First-principles data

Calculations on InGa6Sb7 (Imm2) with r2SCAN+D3(BJ) yield a volume of 29.2 Å³ per atom.

With SCAN, we obtain for InGa3Sb4 (P-4m2) (remark: doubtful: the cell isn't fully relaxed) a volume of 30.1 Å³ per atom.

Calculations on monoclinic TaVO$_5$ (P2$_1$/m, no. 11) (+2.4% isotropic strain within the (001) plane) with PBE+D3(BJ) yield a volume of 12.5 Å³ per atom. When unstrained TaVO5 (Pnma) is measured, the volume is 16.19 Å³/atom (diffraction).

Calculations on PbSiGe2 (P2) with DFT (PBE) yield a volume of 22.6 Å³ per atom.

Calculations on orthorhombic Ca$_2$Si with DFT (r2SCAN) yield a volume of 27.6 Å³ per atom.

With DFT (r2SCAN), we obtain for trigonal BiAuNiSn (P3m1, no. 156) a volume of 21.1 Å³ per atom.

Calculations on SrZrO3 (P4mm) with MACE-MPA-0 (machine-learned potential) yield a volume of 14.9 Å³ per atom. As measured, SrZrO3 (Pnma) has a volume of 13.79 Å³/atom (diffraction).

With DFT (PBE), we obtain for rhombohedral MgZnO$_2$ (R3m, no. 160) (-1% isotropic strain within the (10$\bar{1}$0) plane) a volume of 12.2 Å³ per atom.

With DFT (PBEsol), we obtain for rhombohedral CsGeI$_3$ a volume of 40.0 Å³ per atom. In the lab, it shows a volume of 42.79 Å³/atom (293 K, diffraction).

With EAM (force field), we obtain for trigonal Fe$_3$Co$_2$Pt (P$\bar{3}$m1, no. 164) a volume of 11.5 Å³ per atom.

Calculations on monoclinic MgCd$_3$ZnTe$_5$ (Cm, no. 8) (+2% isotropic strain within the (001) plane) with DFT (PBEsol) yield a volume of 33.2 Å³ per atom.

Calculations on delta-HfN with DFT (PBEsol) yield a volume of 11.4 Å³ per atom. As measured, it has a volume of 11.53 Å³/atom (diffraction).